Calculated properties

Formula & Space group & Case & Method & Average volume per atom [Å^3/atom] & expt. \\
\hline
strontium metatantalate (SrTa$_2$O$_6$) & Aea2 & - & HSE06 & 13.5 & SrTa2O6 (Pnma): volume = 13.12 Å³/atom (diffraction) \\
chromium rhenium nitride (CrRe$_2$N$_2$) & P6$_3$/mmc & no spin & r²SCAN & 10.1 & - \\
titanium manganese silicide (TiMnSi) & P$\bar{6}$2m & - & r²SCAN & 14.3 & - \\
cesium tantalate (CsTaO$_3$) & Fd$\bar{3}$m & - & r²SCAN+rVV10 & 15.8 & - \\